Simulation summary

With PET-OMat-S+D3(BJ) (machine-learned potential), we obtain for Ta2O5 (tantalum pentoxide) [#65] (+1% biaxial strain in the (001) plane) a strain energy of 4.868 meV/atom and a mean biaxial stress (tension positive) of 5.420 GPa. Calculations on CsAu3PCl [#156] with PBE yield a frequency of the lowest Γ-point optical mode (negative values denote imaginary frequencies) of 12.97 1/cm. With PET-OMat-S (machine-learned potential), we obtain for RuFe [#221] a Debye temperature Θ_D from the average sound velocity of 426.0 K. Calculations on Cu6GaPb [Pmm2] with r2SCAN+D3(BJ) (remark: doubtful: it includes the strain energy of another functional's geometry) yield a formation energy per atom of 0.1 eV per atom. When BaTiO3 (P4mm) is measured, the electron mass is 6.5 m_e (n-type). With r2SCAN, we obtain for cubic barium titanate (-3.6% uniaxial strain along [110]) a CBM effective mass of 0.62 mₑ. With SevenNet-l3i5 (machine-learned potential), we obtain for GaPbTe [R-3m] (remark: doubtful: it includes the strain energy of another functional's geometry) a formation energy per atom of -0.1 eV per atom. Experiment gives RbBr (Fm-3m) a highest zone-centre phonon of 88 cm⁻¹ (film, far-infrared transmission). Calculations on CsCl-type rubidium bromide [#221] (on the lattice of CsBr) with PBE+D3(BJ) (remark: without LO-TO splitting) yield a highest Γ-point phonon frequency of 46 1/cm. With PBEsol, we obtain for Mg6CoNi2 [#3] a calculated electronic band gap of 0.0 eV. Calculations on TaVO5 [#11] (+2.25% shear strain between [010] and [001]) with SevenNet-l3i5 (machine-learned potential) yield a strain energy of 0.480 meV/atom and a shear stress of 0.515 GPa. With HSE06, we obtain for Zn2PCl [#156] (+3% biaxial strain in the (0001) plane, other dimensions held) a calculated lowest direct band-gap energy E_dir of 0.560 eV. Calculations on TaSb2VO10 [#38] (+0.75% biaxial strain in the (010) plane) with PET-MAD-S 1.6 (machine-learned potential) yield a mean atomic volume of 16 A^3/atom. Calculations on a sheet of HfO2 with PBE yield a CBM effective mass of 1.51 mₑ. Calculations on Mn2Fe3 [#69] with MEAM (force field) yield a mean atomic volume of 12 A^3/atom. Calculations on Na2PbO2 [C2/c] with rSCAN (remark: doubtful) yield an orientationally averaged effective hole mass (harmonic average) of 6.293 mₑ. With PBE, we obtain for Al6Se7 [P21/m] a unit cell dimension a of 8.879 Å, a unit-cell edge length b of 3.821 Å, a c-axis length of 16.90 Å, a crystal density of 4.207 g cm⁻³, an average nearest-neighbor distance of 2.548 Å and a conventional unit-cell parameter β of 100.3 °. Calculations on GeBi2Se2Te2 [#44] with PET-MAD-S 1.6 (machine-learned potential) yield a mean atomic volume of 32 A^3/atom.